| compound | space group | case | method | remark | result | expt. |
|---|---|---|---|---|---|---|
| SiC | P-6m2 | +1% uniaxial strain along [11-20] | GFN1-xTB (tight binding) | - | volume 16.0 Å³ per atom | unstrained SiC (24-layer polytype, R3m): volume 10.37 Å³/atom (diffraction) |
| ZnBeSe2 | #160 | - | DFT-r2SCAN | - | volume 20.0 Å³ per atom | - |
| ordered SrS0.5Se0.5 | #160 | - | DFT-HSE06 | doubtful: it includes the strain energy of another functional's geometry | energy of formation -2.19 eV per atom | - |
| MoMgSrBaO6 | #216 | pressure: 15 GPa | DD-r2SCANH | - | calculated band gap 4.29 eV | - |
| Hg2Cd5S6Se | #44 | ε_[100] = +1%, uniaxial | PET-OMat-S (machine-learned potential) | - | energy relative to the unstrained cell 0.403 meV/atom; uniaxial stress, positive in tension 0.469 GPa | - |
| Pd5YSb | #123 | - | SevenNet-0 (machine-learned potential) | - | volume 18.8 Å³ per atom | - |
| Cu2ScYTe4 | #10 | - | DFT-HSE06 | - | mean electron mass 0.38 electron masses | - |
| AlLa2Si2 | #71 | same cell size and shape as La2InSi2 | r2SCAN+rVV10 | - | density of states within about 0.2 eV of the Fermi level 0.667 states/eV per atom | - |